Simulation summary

BiAlPb2O6 (P4/mmm) | LAK | average volume per atom 13 A^3/atom
Sn2Mg2As3 (R3m) | PET-OMAD-S (machine-learned potential) | average volume per atom 23 A^3/atom
AlIrCoTi (Pmmm) | revPBE | average volume per atom 14 A^3/atom
Ga2AlPAs2 (I-4m2) | HSE06@PBE | calculated energy band gap 1.8 eV
Fe3Ru3Y2Si4 (P2/m) | PET-OMat-S (machine-learned potential) | G_VRH 83.39 GPa | Young's modulus E in the Hill approximation 212.1 GPa
ZrSSe (R3m), on the lattice of SnSSe | PET-OMat-S (machine-learned potential) | compression modulus 34 GPa
perovskite TaKO3 | rSCAN | average volume per atom 13 A^3/atom; vs measured: volume = 12.69 Å³/atom (298 K, diffraction)
SrBaAs4O12 (P2/m), cell parameters taken from BaSrSb4O12 | HSE06@PBE | calculated minimum vertical band gap 2.788 eV